Simulation summary

We ran LDA on Bi2Te3-type In2Te3 in R-3m and found that its average volume per atom is 29.4 Å³/atom. When In2Te3 (F-43m) is measured, the volume is 35.18 Å³/atom (diffraction).
When SnO2 in P42/nmc is calculated with r2SCAN+SOC, the computed band gap E_g is 1.71 eV. Measurements on SnO2 (tetragonal) find a band gap of 3.6 eV (bulk value).
We ran GGA-PBEsol on Zr3PbBa2O9 in P4/mmm (at 2.5 GPa) (remark: doubtful) and found that its conduction-band effective mass is 0.57 mₑ.
We ran GGA-PBE on PtInPb in Imma and found that its electronic density of states near the Fermi level (within about 0.2 eV) is 0.264 states/eV per atom.
When Al4SnCdO8 in C2/m is calculated with GGA-PBEsol, the formation enthalpy is -2.22 eV/atom.
We ran GGA-PBE on Ta2ReRu in Fm-3m and found that its a is 6.375 Å, its crystallographic density D_x is 16.64 g/cc and its mean NN distance is 2.761 Å.
When a sheet of GeSb2Se4 is calculated with GGA-PBE (remark: doubtful), the ionization potential (IP) is 5.64 eV.
When WCeSr2S6 in P4/mmm (at 4 GPa) is calculated with SevenNet-0 (machine-learned potential), the average volume per atom is 24.2 Å³/atom.
We ran GGA-PBE on alpha-MnS in Fm-3m (remark: not the ground state; doubtful) and found that its crystallographic density D_x is 4.401 g/cc, its mean NN distance is 2.541 Å and its average distance from the Mn site to its 6 nearest neighbors is 2.541 Å. Measurements on MnS (Fm-3m) find a density of 4 g/cm³ (green form).
We ran r²SCAN on NbZr2Sr3O9 in P-3m1 and found that its average volume per atom is 13.9 Å³/atom.
We ran r²SCAN on Zr2ScKO6 in Amm2 and found that its average volume per atom is 14.1 Å³/atom.
We ran r²SCAN on wurtzite InP and found that its G_H is 34.45 GPa, its VRH-averaged elastic modulus E is 88.41 GPa, its c11 is 118.1 GPa, its c12 is 49.14 GPa and its c13 is 35.30 GPa. In experiments on InP (F-43m), the shear modulus is 34.3 GPa (isotropic average of measured elastic constants) and the Young's modulus is 89 GPa.
We ran vdW-DF-cx on Ti3SrBa2O9 in Cmmm (at 5 GPa) and found that its computed band gap E_g is 1.82 eV.
When WTaS4 in P-3m1 is calculated with PBE+D3(BJ) (remark: doubtful), the electronic density of states near the Fermi level (within about 0.4 eV) is 0.319 states/eV per atom.
We ran CHGNet 0.3.0+D3(BJ) (machine-learned potential) on CdI2-type MgI2 (+2% biaxial strain in the (0001) plane) and found that its average volume per atom is 33.9 Å³/atom. When unstrained MgI2 (P-3m1) is measured, the volume is 34.18 Å³/atom (150 K, diffraction).
When a sheet of InGaTe2 is calculated with HSE06@PBE (remark: doubtful), the ionization potential (IP) is 5.75 eV.
We ran GGA-PBEsol on Cd2Mg6S5Se3 in P3m1 and found that its conduction-band effective mass is 0.21 mₑ.
We ran revPBE on a 2D slab of MoWS4 (+1% uniaxial strain along a shortest lattice vector) and found that its EA is 3.98 eV.
We ran rigid-ion Morse (force field) on TiZrMg2O6 in P4/mmm (remark: without LO-TO splitting) and found that its maximum zone-center phonon frequency (no LO-TO splitting) is 1056 cm⁻¹.
We ran PET-OMAD-S (machine-learned potential) on GaScN2 in P4/mmm (on the lattice of ScAlN2) (remark: without LO-TO splitting) and found that its maximum zone-center phonon frequency (no LO-TO splitting) is 593 cm⁻¹.
We ran vdW-DF-cx on Chevrel-phase Mo6NaSe8 (+3% biaxial strain in the (10-10) plane, other dimensions held) and found that its electronic density of states near the Fermi level (within about 0.4 eV) is 0.515 states/eV per atom.
When Sn2Cu3Ag3 in Pm (+1% uniaxial strain along [100]) is calculated with GGA-PBE, the E_strained − E_unstrained is 0.216 meV per atom and the uniaxial stress (tension positive) is 0.441 GPa.
We ran r²SCAN on a sheet of Tl2O (-1.5% biaxial strain in its plane) and found that its mean NN distance is 2.527 Å, its thickness excluding van der Waals radii is 3.079 Å, its smallest first-neighbour distance of thallium is 2.527 Å and its maximum distance from Tl to its first-shell neighbors is 2.527 Å.
We ran GGA-PBEsol on Al2NP in P-4m2 and found that its formation enthalpy is -0.78 eV/atom.